Formula; Symmetry; System; expt.; Theory; Result
alpha-titanium(III) oxide(0001) slab; -; 7.0 Å film; -; PBEsol; surface energy σ 1.85 J m⁻²
rhombohedral TaCu; R-3m; -; -; WC; "average DOS within approximately ±0.2 eV of the Fermi level 0.756 states/eV per atom; Fermi velocity averaged over the Fermi surface 5.476 10⁵ m/s"
trigonal Mg3Li2Au(10-10) slab; P-3m1; 12.0 Å film; -; SevenNet-0 (machine-learned potential); surface energy σ 0.60 J m⁻²
wurtzite GaP; P63mc; -; GaP (P63mc): band gap 2.19 eV (nanostructure, film, 10 K, photoluminescence excitation); WC; theoretical bandgap 1.26 eV
rhombohedral Mg4TeSe3; R3m; Br-on-Se substitution (site 1 of 3), under -3% of biaxial strain in the (0001) plane (on the ordered crystal's own axes), 1 in 12; -; PBE+D3(BJ); "theoretical largest energy gap near the Fermi level 1.075 eV; theoretical highest occupied to lowest unoccupied eigenvalue gap 0.000 eV"
triclinic HfGeSi4N8; P1; -; -; PET-OMat-S (machine-learned potential); compression modulus 176 GPa
monoclinic In3Ga2P3As2; Cm; Sn-on-In substitution (site 2 of 3), 1 in 9; -; PBE; "a-axis length 7.255 Å; lattice constant b 4.184 Å; cell parameter along the c axis 17.07 Å; avg. dopant–NN distance (4 neighbors) 2.619 Å; ΔV_atom/V_atom 1.198 %"
rhombohedral Cu2InAlO4; R-3m; neutral Li at an interstitial site, 32-atom cell; -; PBE; largest displacement magnitude among host-lattice atoms 0.279 Å
Pt3SiGe; Cmcm; -; -; PET-OMat-S (machine-learned potential); compression modulus 177 GPa
orthorhombic Ga2Al3Sb5(100) slab; Imm2; 6.5 Å film; -; HSE06; valence band maximum below the vacuum level 5.22 eV
ZnGeAs2 (zinc germanium arsenide); -; film with its surfaces parallel to the (110) planes, about 8 Å thick; -; HSE06; theoretical min. direct gap 1.534 eV
tetragonal B2SbAs; P-4m2; -; -; AM05; Debye temperature from elastic wave velocities 551.1 K